formula	symmetry	case	experiment	theory	remark	magnetic moment [μB per atom]
ErS (erbium monosulfide)	F4̄3m, #216	-2.25% biaxial strain parallel to (001)	-	GGA-PBE	-	1.16
Ba2FeNbO6	P4/mmm	-0.75% biaxial strain in the (001) plane	-	GGA-PBE	-	0.41
FePtNi2	C2/m	-	-	GGA-PBE	-	1.12
SmRuSi	P4/nmm	+1.6% biaxial strain in the (001) plane	unstrained SmRuSi (P4/nmm): saturation moment per atom = 0.05 μB (magnetization)	GGA-PBEsol	-	2.02
K₂ReF₄Cl₂	P4/mmm, #123	at a pressure of 3 GPa	-	vdW-DF-cx	-	0.31
WVO₄	Cmmm, #65	-	-	GGA-PBEsol	-	0.34
TiV3O8	P2/m	-	-	rSCAN	-	0.25
PrOCl (praseodymium oxychloride)	P4/nmm, #129	-	-	TPSS	-	0.67
ordered Mn₂In₀.₅Al₀.₅B₂	Cmmm, #65	-	-	GGA-PBEsol	doubtful: it relaxed to a cell whose proportions differ from the given one's by over 8%	0.10
NbFe₆Ge₆	P6/mmm, #191	-	-	GGA-PBE	-	0.66
MnCl₂ (manganese(II) chloride)	-	nanosheet	-	GGA-PBE	-	1.67
Fe₆PtMn	P4/mmm, #123	-	-	GGA-PBEsol	-	2.03
NiHgO₄	Amm2, #38	-	-	rev-vdW-DF2	-	0.04
MnTaC₂	Amm2, #38	-	-	r²SCAN	-	0.54
GdGa₃O₆	Cm, #8	using the InGa₃O₆ cell parameters	-	rSCAN	-	0.70
MnZrO3	R-3	-0.8% uniaxial strain along [1-100]	-	GGA-PBE	-	0.00
CoPdNi₂	Pmm2, #25	+1.2% biaxial strain parallel to (010)	-	GGA-PBE	-	0.89
LiPbTiH₆	P4/nmm, #129	-	-	vdW-DF-cx	-	0.10
CrBi2S2Te2	-	sheet, +4.5% biaxial strain in its plane	-	GGA-PBEsol	-	0.57
Co2OF3	Imma	-	-	PBE+U	-	0.17
CuNiAsO4	P21/c	-	-	r²SCAN	-	0.29
Zr2VRu3Si3	Amm2	-	-	GGA-PBEsol	-	0.09
CoCuAl	Pm, #6	at a pressure of 7.5 GPa	-	PBE+D2	-	0.18
Fe₃P₂O₁₀	C2/m, #12	-	-	BLYP	-	0.78